{"formula": "In2GaP3", "sg": "P3m1", "case": "-1.5% biaxial strain parallel to (0001)", "xc": "DFT (PBEsol)", "energy relative to the unstrained cell [meV/atom]": 5.136, "mean in-plane stress, positive in tension [GPa]": -2.312}
{"formula": "Cs4BeBi2", "sg": "R-3m", "xc": "v2-sregTM", "mean electron mass [m_e]": 0.27}
{"formula": "Co2HfV", "sg": "P4/mmm", "xc": "r2SCAN meta-GGA", "density [g/cm³]": 10.30, "mean distance to the nearest neighbour [Å]": 2.630, "mean distance from V to its 8 nearest neighbours [Å]": 2.630, "mean distance from Hf to its 8 nearest neighbours [Å]": 2.630}
{"formula": "FrRb3I4", "sg": "Cmmm", "case": "using the FrK3I4 cell parameters", "xc": "DFT (PBEsol)", "theoretical smallest direct gap [eV]": 3.812}
{"formula": "BaSeSO6", "sg": "R3", "xc": "DFT-LDA", "volume [Å³/atom]": 20.1}
{"formula": "WPdNi", "sg": "Cmcm", "xc": "DFT (PBEsol)", "bulk modulus [GPa]": 273}
{"formula": "CsNaS2", "sg": "Imm2", "xc": "DFT (PBEsol)", "lowest optical phonon at the zone centre (negative if imaginary) [cm⁻¹]": 82.04, "mean electronic relative permittivity": 3.149, "long-wavelength refractive index (mean over directions)": 1.774}
{"formula": "NaLi2BiI6", "sg": "R3", "case": "-1.5% biaxial strain parallel to (0001)", "xc": "HSE06 hybrid DFT", "theoretical smallest direct gap [eV]": 3.506}
{"formula": "Hf2Au2InGa", "sg": "P-4m2", "xc": "r2SCAN meta-GGA", "highest zone-centre vibration of the computed cell [cm⁻¹]": 192.1, "energy of mixing from HfAuIn and HfAuGa in the F-43m structure [meV/atom]": 12.65}
{"formula": "La5ScIn2N2", "sg": "I4/mmm", "xc": "r2SCAN meta-GGA", "density [g/cm³]": 6.480, "mean distance to the nearest neighbour [Å]": 2.657, "lattice constant a [Å]": 7.258, "lattice constant c [Å]": 9.701, "mean distance from Sc to its 2 nearest neighbours [Å]": 2.174, "mean distance from La to its 2 nearest neighbours [Å]": 2.598}
{"formula": "AcAgOSe", "sg": "P4/nmm", "case": "+1% biaxial strain parallel to (110)", "xc": "r2SCAN meta-GGA", "volume [Å³/atom]": 21.7}
{"formula": "Hg3As2Cl2", "sg": "P-1", "xc": "r2SCAN+D3(BJ)-ATM+SOC", "hole mass (harmonic mean over directions) [m_e]": 0.320}
{"formula": "FeCoSn2Si2", "sg": "C2", "xc": "HSE06 hybrid DFT", "remark": "doubtful: the cell and its end members may not have kept one structure", "energy of mixing from FeCoSn4 and FeCoSi4 in the I422 structure [meV/atom]": 330.7}
{"formula": "BaTiS3", "sg": "Cmmm", "xc": "PET-OMat-S (machine-learned potential)", "remark": "without LO-TO splitting", "top optical phonon [cm-1]": 338, "measured": "BaTiS3 (hexagonal room-temperature phase, P63cm): highest zone-centre phonon 385 cm⁻¹ (300 K, polarized Raman)"}
{"formula": "SrCaRh2Sn2", "sg": "Imma", "xc": "r2SCAN meta-GGA", "volume [Å³/atom]": 24.6}
{"formula": "PtN2O2", "sg": "R-3m", "case": "P = 1 GPa", "xc": "rVV10", "remark": "doubtful: it relaxed to a cell whose proportions differ from the given one's by over 8%", "lowest optical phonon at the zone centre (negative if imaginary) [cm⁻¹]": 73.75}
{"formula": "Si3GeCl8", "sg": "Pm", "xc": "GW (G₀W₀@HSE06)", "theoretical band gap [eV]": 4.18}
{"formula": "Zr3O4", "sg": "I4/mmm", "xc": "N12", "density of states within about 0.2 eV of the Fermi level [states/eV per atom]": 0.211}
{"formula": "Cd4Se3Te", "sg": "P3m1", "xc": "DFT (PBEsol)", "lowest optical phonon at the zone centre (negative if imaginary) [cm⁻¹]": 24.02, "mean lattice thermal conductivity at 300 K [W/(m K)]": 4.294, "lattice thermal conductivity across the c axis at 300 K [W/(m K)]": 4.391, "lattice thermal conductivity along the c axis at 300 K [W/(m K)]": 4.100, "mean lattice thermal conductivity at 300 K with a single isotope of each element [W/(m K)]": 4.363}
{"formula": "TaNbWMo", "sg": "P4mm", "xc": "PET-OMat-S (machine-learned potential)", "bulk modulus [GPa]": 225}
{"formula": "InGaPSb", "sg": "Pmm2", "xc": "HSE06 hybrid DFT", "theoretical band gap [eV]": 0.54}
{"formula": "Gd2Co2Si3Ge3", "sg": "C2", "xc": "DFT (PBEsol)", "net moment [μB/atom]": 1.37}
{"formula": "InZr6Al", "sg": "P4/mmm", "xc": "DFT-LDA", "energy of formation [eV/atom]": -0.33}
{"formula": "CaPdAuZn", "sg": "R3m", "xc": "r2SCAN meta-GGA", "remark": "doubtful", "resistivity times mean free path, ρλ (along c) [10⁻¹⁶ Ω m²]": 20.28}
{"formula": "Sc2InGaN4", "sg": "P2/m", "xc": "DSH", "theoretical band gap [eV]": 3.17}
{"formula": "Ta2NbIn", "sg": "P4/mmm", "xc": "HSE06 hybrid DFT", "density of states within about 0.2 eV of the Fermi level [states/eV per atom]": 0.407}
{"formula": "Al3As2Sb", "sg": "Pmn21", "xc": "PET-MAD-S 1.6 (machine-learned potential)", "shear modulus (Hill average) [GPa]": 35.49, "Young's modulus (Hill average) [GPa]": 89.17, "Poisson's ratio (Hill average)": 0.256, "Vickers hardness (empirical estimate) [GPa]": 5.359, "longitudinal speed of sound in a polycrystal [km/s]": 5.267, "transverse speed of sound in a polycrystal [km/s]": 3.015}
{"formula": "CaPbMo2O8", "sg": "I-4", "xc": "r2SCAN meta-GGA", "mean electron mass [m_e]": 2.11}
{"formula": "infinite-layer SrCuO2", "sg": "P4/mmm", "case": "+1.6% biaxial strain in the (001) plane", "xc": "r2SCAN meta-GGA", "lowest optical phonon at the zone centre (negative if imaginary) [cm⁻¹]": 148.4}
{"formula": "Li2SnO3", "sg": "Cmmm", "case": "uniaxially strained by +2.4% along [100]", "xc": "DFT-LDA", "volume [Å³/atom]": 10.5}
{"formula": "Ga2AlB2N5", "sg": "Imm2", "case": "at 4 GPa", "xc": "r2SCAN+rVV10", "theoretical band gap [eV]": 3.43}
{"formula": "Zn2SnSiSb4", "sg": "I-4", "xc": "MS-B86bl", "energy of formation [eV/atom]": 0.02}